First-principles data

GeSiO4 [Cmmm] by HSE06@PBE => calculated width of the largest electronic gap close to E_F 4.896 eV, calculated energy gap between occupied and unoccupied states 4.896 eV
NiAs-type chromium monotelluride [P6_3/mmc] by HSE03 => calculated bandgap 0.00 eV [measured: band gap = 0 eV (B8_1 (NiAs type), metallic, no gap)]
Zr3MoN4(11-20) slab [P-6m2], 6.2 Å film by PBE => E_vac − E_F 3.60 eV
MoGaAs [I4mm] by PET-OMat-S (machine-learned potential) => heat of formation -0.18 eV atom⁻¹
chalcopyrite magnesium silicon arsenide(110) slab [I-42d], 8.4 Å film by PBEsol => IP 5.20 eV
In4AsN3 [P-43m], neutral In vacancy, 32-atom cell, from the pure elements by PBE => formation energy 1.62 eV
NbWS4 [Cm], freestanding sheet, 1 layer by r²SCAN+rVV10 => DOS near E_F (about ±0.2 eV) 0.404 states/eV per atom
Ga3As2Sb(010) slab [Imm2], 6.3 Å film by PBE => electron affinity 4.55 eV
Au2O3 [Fdd2] by PBEsol => volume 13.2 Å³ per atom [measured: volume = 12.95 Å³/atom (diffraction)]
Sc3LaN [Pm-3m], O substituting for N, 14.3% O by LDA => lattice parameter along the a axis 4.538 Å, mean distance between the dopant and its 6 nearest neighbours 2.280 Å, atomic volume change ΔΩ/Ω_0 -0.038 %
InGaAl2N4 [P-42m], neutral In vacancy, 32-atom cell, from the pure elements by LDA (remark: doubtful: it includes the strain energy of another functional's geometry) => formation energy 6.29 eV
Hf3WC4 [R-3m], neutral C vacancy (VC) (next to 6 Hf), 32-atom cell, from the pure elements by PBE => formation energy 1.56 eV
Ti5CN4(010) slab [Immm], 8.5 Å film by r2SCAN (remark: doubtful: it includes the strain energy of another functional's geometry) => specific surface energy 1.53 J/m²
thortveitite (Sc2Si2O7) [C2/m], (110) surface, 10.3 Å film by LDA => electron affinity 3.52 eV
MgSn2Br6(10-10) slab [P-31m], 6.2 Å film by PBEsol => specific surface energy 0.19 J/m²
TiTa2NbCo8 [P3m1], Co-site Al (AlCo) (site 1 of 4), 4.17% Al by PBEsol => DOS near E_F (about ±0.4 eV) 1.380 states/eV per atom, degree of spin polarisation around E_F -6.70 %, total magnetic moment per cell 5.947 Bohr magnetons, largest single-site spin moment (m_max) 0.629 Bohr magnetons
CaPt3O4 [Pm-3n], neutral Ca vacancy (VCa), 32-atom cell by PBE => mean outward relaxation of the nearest neighbours around the defect 0.111 Å, maximum atomic displacement in the host lattice 0.111 Å
In2GaSb3 [P3m1], neutral In vacancy (VIn) (site 2 of 2), 24-atom cell, from the pure elements by PBEsol => formation energy 2.13 eV
molybdenum mononitride (MoN) [Amm2], Mo-site W (WMo), under -3% of biaxial strain in the (10-10) plane, 25% W by PBEsol => DOS near E_F (about ±0.4 eV) 0.510 states/eV per atom
HfTi2N3 [C2/c] by PBEsol => DOS near E_F (about ±0.4 eV) 0.402 states/eV per atom
CoNi2Si6 [P-3m1], (10-10) surface, 13.1 Å film by PET-OMat-S (machine-learned potential) => specific surface energy 1.47 J/m²
MoGeSi [Cmmm], (100) surface, 9.3 Å film by MACE-MPA-0 (machine-learned potential) => specific surface energy 1.53 J/m²
TiPdSi2 [P2_1/m], Ti-site Nb (NbTi), 25% Nb by PBE (remark: doubtful: the average over energy may be far from the value at the Fermi level itself, and can even change the other way) => DOS near E_F (about ±0.4 eV) 0.399 states/eV per atom
NaLaS2 [I41/amd], (110) surface, 8.1 Å film by HSE06@PBE => IP 5.33 eV